C10H10O2S2 in C2/c, +0.75% biaxial strain in the (010) plane by r²SCAN+rVV10 -> volume per atom 10.2 A^3/atom; vs experiment: unstrained C10H10O2S2 (C2/c): volume 10.54 Å³/atom (153 K, diffraction)
CsCl-type PbS by HSE -> volume per atom 23.8 A^3/atom; vs experiment: PbS (Fm-3m): volume 25.86 Å³/atom (120 K, diffraction)
V2MoO8 in C2/m, at 6 GPa by GGA-PBEsol -> volume per atom 12.0 A^3/atom; vs experiment: V2MoO8 (Cmm2) at ambient pressure: volume 13.18 Å³/atom (diffraction)
trigonal ordered Si0.75Ge0.25C in P3m1 by GFN1-xTB (tight binding) -> volume per atom 11.5 A^3/atom
monoclinic ordered In0.375Ga0.125Al0.5Sb0.125As0.875 in Pm, +1.2% biaxial strain in the (100) plane by PET-OMat-S (machine-learned potential) -> volume per atom 26.9 A^3/atom
triclinic C52H46O4 in P-1, at 4 GPa by r²SCAN+D3(BJ) (remark: doubtful: the cell isn't fully relaxed) -> volume per atom 7.6 A^3/atom; vs experiment: C52H46O4 (P-1) at ambient pressure: volume 9.51 Å³/atom (100 K, diffraction)
BaRhSO6 in P312 by PET-OMat-S (machine-learned potential) -> volume per atom 13.8 A^3/atom
C4H10F4GeS2 in P21/c, at 6 GPa by SevenNet-0+D3(BJ) (machine-learned potential) -> volume per atom 7.8 A^3/atom; vs experiment: C4H10F4GeS2 (P21/c) at ambient pressure: volume 10.28 Å³/atom (120 K, diffraction)